Crystal	Space group	Case	Method	Remark	Electron affinity [eV]	measured
Pr3NbO7	Cmcm	(101) surface plane, top layer half a layer of O, then O and O, from the bulk band edges	DFT-r2SCAN	4f levels left out	2.99	-
palladium diphosphide	C2/c	(100) surface plane, top layer P, then Pd, from the bulk band edges	DFT-HSE06	-	4.60	-
ordered Mg0.5Cd0.5Te	P-4m2	(001) surface plane, top layer half a layer of Cd, then Te, from the bulk band edges	DFT-HSE06	-	3.57	-
Ba8AgBi5	I-4	(001) surface plane, top layer half a layer of Ag, then 2 Ba, from the bulk band edges	DFT-HSE06	-	2.09	-
α-Hg3S2Cl2	I213	(100) surface, ending in half a plane of Cl over half a plane of Hg, half a plane of Cl and Hg, from the bulk band edges	r2SCAN+rVV10	-	4.84	-
cubic HfO2	Fm-3m	(111) surface, ending in O over Hf, from the bulk band edges	DFT-HSE06	-	2.38	HfO2 (phase not stated): electron affinity = 2.7 eV
ordered SrTe0.75Se0.25	P2/c	(121) surface plane, top layer Sr4Te3Se, then Sr4Te3Se, from the bulk band edges	r2SCAN+rVV10	-	2.53	-
spinel zinc thioaluminate	-	(111) surface plane, top layer half a layer of Al, then S, from the bulk band edges	DFT-HSE06	-	4.47	-
ScRhTe	F-43m	(111) surface, ending in Te over Rh, from the bulk band edges	DFT-HSE06	-	4.14	-
half-Heusler titanium cobalt antimonide	F-43m	(100) surface plane, top layer half a layer of Co, then TiSb, from the bulk band edges	DFT-HSE06	-	2.97	-
alpha-boron	R-3m	(0001) surface plane, top layer B, then B and B, from the bulk band edges	DFT-r2SCAN	-	4.23	-
germanium nitride	I-43d	(310) surface plane, top layer Ge, then 2 Ge, from the bulk band edges	DFT-HSE06	-	2.76	-
wurtz-stannite AgCd2GaSe4	Pmn21	(010) surface plane, top layer Se, then Ag, from the bulk band edges	DFT-HSE06	-	4.83	-
MgBeSi2P4	I-4	(101) surface plane, top layer half a layer of Mg, then P and Si, from the bulk band edges	DFT-r2SCAN	-	3.89	-
gunningite (ZnSO4·H2O)	-	(010) surface plane, top layer half a layer of Zn, then 2 O, from the bulk band edges	DFT-HSE06	-	2.61	-
thiospinel CoRh2S4	-	(100) surface plane, top layer 2 S, then 2 Rh, from the bulk band edges	DFT-HSE06	-	5.55	-
HoAl3(BO3)4	R32	(01-12) surface, ending in O over AlBO (out of HoAlB2O2), O and O, from the bulk band edges	DFT-HSE06	4f levels left out	1.10	-
alpha-germanium selenide	Pnma	(201) surface plane, top layer Se, then Se and 2 Ge, from the bulk band edges	r2SCAN+rVV10	-	4.26	GeSe (Pnma): electron affinity = 4.27 eV (ionisation energy less the band gap)
ferric titanate	C2/c	(001) surface plane, top layer O, then Fe, from the bulk band edges	r2SCAN+U	-	4.66	-
Sr3BCNCl2	Pnma	(100) surface plane, top layer Cl, then Cl, from the bulk band edges	DFT-HSE06	-	2.18	-
Co(VO)2(PO4)2	P21/c	(010) surface plane, top layer half a layer of O, then V, from the bulk band edges	r2SCAN+U	-	4.17	-
Sc2Si9B36C	Cm	(20-1) surface, ending in half a plane of Sc over Si3B3C, from the bulk band edges	DFT-r2SCAN	-	4.31	-
Ca2ZrS4	Pbam	(100) surface plane, top layer S, then S and Ca, from the bulk band edges	DFT-r2SCAN	-	4.13	-
RhAsO4	I41md	(101) surface plane, top layer As, then O, from the bulk band edges	DFT-HSE06	-	4.01	-
Er3CuSiS7	P63	(11-20) surface plane, top layer Er (out of ErS), then Er, S (out of ErS) and 2 S, from the bulk band edges	DFT-r2SCAN	4f levels left out	2.17	-
Ga2GeTe	I-42d	(101) surface plane, top layer half a layer of Ga, then Te, from the bulk band edges	DFT-HSE06	-	3.70	-
Sr4AgF10	R-3m	(01-18) surface plane, top layer F, then Sr, from the bulk band edges	DFT-HSE06	-	5.20	-
Ag5(PO4)Se	P4/nmm	(100) surface, ending in 2 Ag over O, from the bulk band edges	DFT-HSE06	-	4.19	-
barium pyrovanadate	C2/m	(110) surface plane, top layer O, then O and Ba, from the bulk band edges	DFT-HSE06	-	1.87	-
Cd3SeS2	Fdd2	(100) surface, ending in Cd3SeS2 over Cd3SeS2, from the bulk band edges	DFT-HSE06	-	4.62	-
AgInTeS	I212121	(110) surface plane, top layer S, then AgIn, from the bulk band edges	r2SCAN+rVV10	-	4.94	-
half-Heusler ThNiSn	-	(100) surface plane, top layer Ni, then ThSn, from the bulk band edges	DFT-HSE06	-	3.65	-